First-principles data

A substitutional Pb impurity at the Cu site (site 1 of 2) in copper indium aluminum oxide (Cu2InAlO4) (Pmma) (sublattice concentration 1/8) was studied in r²SCAN (remark: doubtful), where its computed largest energy gap near the Fermi level equals 0.537 eV.
A substitutional Hf impurity at the Bi site in BiBO3 (bismuth orthoborate) (P2_1/c) (sublattice concentration 1/8) was studied in GGA-PBEsol, where its computed largest energy gap near the Fermi level equals 1.989 eV and its computed energy of the lowest unoccupied state relative to the highest occupied state equals 0.518 eV.
A substitutional Bi impurity at the Nb site in fergusonite yttrium orthoniobate (C2/c) (sublattice concentration 1/4) was studied in HSE, where its computed largest energy gap near the Fermi level equals 3.540 eV and its computed energy of the lowest unoccupied state relative to the highest occupied state equals 3.540 eV. Experiment gives undoped YNbO4 (monoclinic fergusonite, C2/c) a band gap of 4.55 eV (powder, UV-vis diffuse reflectance).
A neutral F vacancy defect in francium lithium aluminum fluoride (Fr2LiAlF6) (P-3m1) (30 atoms per supercell) was studied in HSE, where its computed largest energy gap near the Fermi level equals 6.332 eV, its computed energy of the lowest unoccupied state relative to the highest occupied state equals 1.267 eV, its net spin magnetic moment per cell equals 1 Bohr magnetons and its largest local spin magnetic moment μ_spin equals 0.051 Bohr magnetons.
Within SG4, CdZnGeO4 (Cmcm) is found to have a computed largest energy gap near the Fermi level of 1.214 eV and a computed energy of the lowest unoccupied state relative to the highest occupied state of 1.214 eV.
lithium strontium tantalum oxide (Li2SrTa2O7) (I4/mmm) was studied in DD-RSH-CAM, where its computed largest energy gap near the Fermi level equals 4.902 eV and its computed energy of the lowest unoccupied state relative to the highest occupied state equals 4.902 eV. Experimentally, it has a band gap of 3.9 eV (powder, diffuse reflectance).
A substitutional Ir impurity at the P site in Ag3PSe4 (Pmn2_1) (sublattice concentration 1/4) was studied in HSE, where its computed largest energy gap near the Fermi level equals 0.960 eV and its computed energy of the lowest unoccupied state relative to the highest occupied state equals 0.960 eV.
Within vdW-DF-cx, a substitutional Cs impurity at the Rb site in rubidium sodium tantalum oxide (RbNaTa2O6) (P4/mmm) (sublattice concentration 1/4) is found to have a computed largest energy gap near the Fermi level of 2.130 eV and a computed energy of the lowest unoccupied state relative to the highest occupied state of 2.130 eV.
Within revPBE0, a substitutional P impurity at the C site (site 3 of 8) in Ti3Si5C8 (Pm) (sublattice concentration 1/16) (remark: doubtful) is found to have a computed largest energy gap near the Fermi level of 1.120 eV and a computed energy of the lowest unoccupied state relative to the highest occupied state of 1.120 eV.
A substitutional Nb impurity at the vanadium site in magnesium copper vanadium oxide (MgCuVO4) (Cmcm) (sublattice concentration 1/6) was studied in M11, where its computed largest energy gap near the Fermi level equals 8.539 eV and its computed energy of the lowest unoccupied state relative to the highest occupied state equals 8.539 eV.
Na2H2Ni3P2O10 (P-1) was studied in HSE, where its computed largest energy gap near the Fermi level equals 4.975 eV, its computed energy of the lowest unoccupied state relative to the highest occupied state equals 4.975 eV and its largest local spin magnetic moment μ_spin equals 1.744 Bohr magnetons.
Bi substituting for P in chalcopyrite ZnSnP2 (I-42d) (1 in 16) was studied in DD-r2SCANH, where its computed largest energy gap near the Fermi level equals 1.178 eV and its computed energy of the lowest unoccupied state relative to the highest occupied state equals 1.178 eV. In experiments on undoped ZnSnP2 (I-42d), the band gap is 1.68 eV.
Within BEEF-vdW, a substitutional Br impurity at the Se site in Cu2InBSe4 (I-4) (sublattice concentration 1/20) (remark: doubtful: the moment doesn't fit the electron count, so bands are partly filled on this k-mesh) is found to have a computed largest energy gap near the Fermi level of 0.613 eV and a computed energy of the lowest unoccupied state relative to the highest occupied state of 0.000 eV.
8H-carborundum (P6_3mc) was studied in HSE, where its computed largest energy gap near the Fermi level equals 2.661 eV and its computed energy of the lowest unoccupied state relative to the highest occupied state equals 2.661 eV. Experimentally, it has a band gap of 2.86 eV (8H, indirect, exciton gap).
A substitutional B impurity at the Si site (site 2 of 5) in SnSi5C6 (Cm) (sublattice concentration 1/15) was studied in GGA-PBEsol, where its computed largest energy gap near the Fermi level equals 1.849 eV and its computed energy of the lowest unoccupied state relative to the highest occupied state equals 0.000 eV.
Within HSE, cadmium mercury telluride (CdHg2Te3) (Cc) is found to have a computed largest energy gap near the Fermi level of 0.417 eV and a computed energy of the lowest unoccupied state relative to the highest occupied state of 0.417 eV.
A neutral O vacancy (site 1 of 2) in Mg5NiO6 (C2/m) (36-atom cell) was studied in DD-r2SCANH (remark: doubtful), where its computed largest energy gap near the Fermi level equals 3.588 eV.
Rb3WO3F3 (R3) was studied in r²SCAN, where its computed largest energy gap near the Fermi level equals 5.023 eV and its computed energy of the lowest unoccupied state relative to the highest occupied state equals 5.023 eV.
Within HSE, a substitutional Sc impurity at the Lu site in barium lutetium oxide (Ba2Lu2O5) (P4/mmm) (sublattice concentration 1/8) is found to have a computed largest energy gap near the Fermi level of 3.602 eV and a computed energy of the lowest unoccupied state relative to the highest occupied state of 3.602 eV.
HfSn3S3Se5 (P3m1) was studied in r2SCAN+D3(BJ), where its computed largest energy gap near the Fermi level equals 0.777 eV and its computed energy of the lowest unoccupied state relative to the highest occupied state equals 0.777 eV.
Within GGA-PBEsol, a substitutional H impurity at the O site (4-fold site) in magnesium metasilicate perovskite (sublattice concentration 1/24) is found to have a computed largest energy gap near the Fermi level of 4.294 eV and a computed energy of the lowest unoccupied state relative to the highest occupied state of 0.406 eV. Experimentally, undoped MgSiO3 (enstatite, Pbca) has a band gap of 8.8 eV (300 K, normal-incidence specular reflectance).
Within LDA, sodium hafnium nitride (NaHf2N3) (P-3m1) is found to have a computed largest energy gap near the Fermi level of 1.865 eV and a computed energy of the lowest unoccupied state relative to the highest occupied state of 1.865 eV.
Cs2Ba3Cu2Sb2S10 (P-1) was studied in HSE, where its computed largest energy gap near the Fermi level equals 2.545 eV and its computed energy of the lowest unoccupied state relative to the highest occupied state equals 2.545 eV.
Within GGA-PBEsol, Zn substituting for Cu in sulvanite-type Cu3VTe4 (P-43m) (1 in 12) is found to have a computed largest energy gap near the Fermi level of 0.334 eV and a computed energy of the lowest unoccupied state relative to the highest occupied state of 0.000 eV.
In2Ga4P5Sb (Cm) was studied in r2SCAN0 (remark: doubtful: the k-mesh, or the interpolation on it, may be too coarse), where its computed largest energy gap near the Fermi level equals 2.278 eV.
A neutral Cd-on-Zn antisite defect (site 3 of 3) in cadmium mercury zinc sulfide (Cd3HgZn3S7) (R3m) (42 atoms per supercell) was studied in HISS, where its computed largest energy gap near the Fermi level equals 2.093 eV and its computed energy of the lowest unoccupied state relative to the highest occupied state equals 2.093 eV.
Pb substituting for Cu (site 1 of 2) in Cu4Ga3AlO8 (P2/m) (1 in 8) was studied in HSE (remark: doubtful), where its computed largest energy gap near the Fermi level equals 0.900 eV.
Eu3B2O6 (R-3c) was studied in HSE, where its computed largest energy gap near the Fermi level equals 2.441 eV, its computed energy of the lowest unoccupied state relative to the highest occupied state equals 2.441 eV and its largest local spin magnetic moment μ_spin equals 6.835 Bohr magnetons.
Within HISS, a neutral Br vacancy defect in a sheet of PtSe2Br2 (20 atoms per supercell) is found to have a computed largest energy gap near the Fermi level of 1.149 eV, a computed energy of the lowest unoccupied state relative to the highest occupied state of 1.149 eV, a net spin magnetic moment per cell of 1 Bohr magnetons and a largest local spin magnetic moment μ_spin of 0.398 Bohr magnetons.
A substitutional Mo impurity at the Bi site in calcium bismuth oxide (CaBi2O6) (P4_2/mnm) (sublattice concentration 1/8) was studied in HSE (remark: doubtful: a missing or small moment may come from starting with too little spin, or none), where its computed largest energy gap near the Fermi level equals 0.906 eV and its computed energy of the lowest unoccupied state relative to the highest occupied state equals 0.000 eV.
Within B3LYP, neutral interstitial Sb in B4P3Sb (Amm2) (64 atoms per supercell) (remark: doubtful: a label or description may not fit the structure that was computed) is found to have a computed largest energy gap near the Fermi level of 0.978 eV.
A substitutional Au impurity at the Hg site (site 2 of 2) in magnesium mercury selenide (MgHgSe2) (P1) (Au doping level: 25%) was studied in DSH, where its computed largest energy gap near the Fermi level equals 1.301 eV, its computed energy of the lowest unoccupied state relative to the highest occupied state equals 1.301 eV, its net spin magnetic moment per cell equals 1 Bohr magnetons and its largest local spin magnetic moment μ_spin equals 0.339 Bohr magnetons.